According to DD-RSH-CAM, Ti₃O₅(OH)₂ [No. 12] (based on the r²SCAN-rVV10 crystal structure) has a calculated band-gap energy of 6.41 eV. As measured, Ti3O5(OH)2 (layered trititanate, C2/m) has a band gap of 3.65 eV (nanostructure, UV-vis diffuse reflectance).

At the rVV10 level, xenotime TbPO₄ shows a V/N of 12.4 Å3/atom. Experimentally, it has a volume of 12.18 Å³/atom (diffraction).

According to rev-vdW-DF2, Ag₂CrO₄ [No. 62] has an a-axis length of 10.009 Å, a b lattice parameter of 6.933 Å and a cell length c of 5.568 Å. Experiment gives it a = 10.063, b = 7.029, c = 5.54 Å (diffraction, on the paper's own axes).

According to r2SCAN+D3, Ba₄Ga₄SnSe₁₂ [No. 114] has a heat of formation of -1.40 eV/atom.